Calculated properties

Formula	Symmetry	Case	Functional	Remark	Result	lab value
Mo3S4	P-1, #2	(10-1) surface, terminated by 2 S over Mo	r²SCAN	-	mean tensile surface stress (τ_11 + τ_22)/2 0.9 N/m	-
LiNaB2N2H10	P-1, #2	C_N, site 2i at 0.49 0.22 0.12	r2SCAN with HSE06 band edges	-	zero-phonon energy for hole capture at a centre of charge -1 3.75 eV; reorganization energy for hole capture by the q = -1 defect 1.49 eV; average phonon energy for hole capture in charge state -1 104 meV; HR factor S, lower limit (h⁺ capture, charge state -1) 14.3; classical nonradiative hole-trapping barrier (defect charge -1 before capture) 0.86 eV; emission peak energy for radiative hole capture in charge state -1 2.27 eV	-
chalcopyrite silver thiogallate	I-42d, #122	Va_Ga	r2SCAN with HSE06 band edges	further charges may be stable	no. of unpaired e⁻ (charge +2) 1; no. of unpaired e⁻ (charge +1) 0.00; no. of unpaired e⁻ (charge 0) 1; no. of unpaired e⁻ (charge -2) 1; no. of unpaired e⁻ (charge -3) 0.00	-
ilmenite-type magnesium metagermanate	-	N_O	HSE	further charges may be stable	ε(+3/+2) − E_v 1.57 eV; E_c − ε(+3/+2) 4.37 eV; ε(+2/0) − E_v 1.75 eV; E_c − ε(+2/0) 4.19 eV; ε(0/-1) − E_v 2.89 eV; E_c − ε(0/-1) 3.04 eV	-
CdMg4S5	I-4m2, #119	F_S, site 4f at 0 0.5 0.05	r2SCAN with HSE06 band edges	-	ε(+1/-1) − E_v 2.53 eV; E_c − ε(+1/-1) 1.21 eV	-
TiLiF5	C2/c, #15	Mg_Li	HSE	further charges may be stable	ε(+1/0) − E_v 5.42 eV; E_c − ε(+1/0) 0.96 eV	-
SnYF7	P21/c, #14	Y_Sn	r2SCAN with HSE06 band edges	further charges may be stable	emission linewidth at 300 K for electron capture by the 0 charge state 1.01 eV	-
InIr2Nb2Sb	I-42d, #122	(101) surface, terminated by a half-occupied layer of Ir over NbSb	r²SCAN	-	work function 4.21 eV	-
CuWO3F2	P21/m	neutral O vacancy, site 4f at 0.12 0.11 0.31, O-rich	r²SCAN	ends as F on O's site beside a vacancy of F	energy of formation with atoms fixed at their unrelaxed positions 5.62 eV	-
IrRhSr2O6	C2/m, #12	(001) surface, terminated by O over Rh and, on the other side, terminated by SrO over O and Ir	r²SCAN	-	average surface energy 1.56 J m-2; azimuthally averaged mean surface stress (tensile > 0) 0.1 N/m	-
WNiLaNaO6	P21/m, #11	(010) surface, terminated by a half-occupied layer of O over NaLaNiWO2, from the bulk band edges	HSE	-	E_vac − E_CBM 2.87 eV	-
SnCa6O8	Fm-3m, #225	Sn_i, in the growth that favours it most	r2SCAN with HSE06 band edges	-	ΔE_f(q = -2) with the Fermi energy at the VBM 13.59 eV	-
MgSi16O32	P2/m, #10	(001) surface, terminated by 2 O over Si2O, Si2O and 2 O	r²SCAN	-	outward relaxation of surface O atoms relative to the slab center -0.98 Å	-
YScO3	P63cm	interstitial O	HSE	-	ε(+1/0) − E_v 0.56 eV; E_c − ε(+1/0) 4.31 eV; ε(0/-2) − E_v 2.05 eV; E_c − ε(0/-2) 2.83 eV	-
Fe2BP3O12	P63/m	-	r2SCAN+U	-	calculated band gap E_g 2.99 eV	-
stannite-type FeCu2GeSe4	-	-	r²SCAN	-	d_NN(Cu–Se) 2.40 Å; d_NN(Ge–Se) 2.42 Å; d_NN(Fe–Se) 2.45 Å	-
SrIrIn5	P4/mmm	(100) surface, ending in half a plane of In over SrIrIn2	r²SCAN	-	work function 3.77 eV	-
ZrO2	Pca21	F on O's site, site 4a at 0.13 0.43 0.36	r2SCAN with HSE06 band edges	further charges may be stable	ε(+1/0) − E_v 4.91 eV; E_c − ε(+1/0) 0.58 eV	-
Nb2Cs3Cl9	P63/mmc, #194	(10-10) surface, terminated by a half-occupied layer of CsCl over 2 Cl, CsNb, Cl, 2 Cl, Cl, CsNb, 2 Cl and CsCl, from the bulk band edges	r2SCAN+rVV10	-	ionisation energy 4.19 eV	-
fluorite hafnia	-	-	r²SCAN	-	cell volume per atom 10.8 Å3/atom	volume 11.15 Å³/atom (diffraction)
silicon dioxide (SiO2)	I-42d, #122	Va_O, in the growth that favours it most	r2SCAN with HSE06 band edges	further charges may be stable	formation energy for E_F in the middle of the band gap 1.04 eV	-
Li2Sn(OH)6	P21/c	(001) surface, ending in H over O	r²SCAN	-	surface energy 0.45 J m-2	-
ZrCa2O4	Pbam, #55	Ca_Zr	r2SCAN with HSE06 band edges	further charges may be stable	emission linewidth at 300 K for electron capture by the -1 charge state 0.59 eV	-
Y2TeSe2	Immm, #71	N_Te	r2SCAN+rVV10 with HSE06 band edges	further charges may be stable	no. of unpaired e⁻ (charge 0) 1; no. of unpaired e⁻ (charge -1) 0.00	-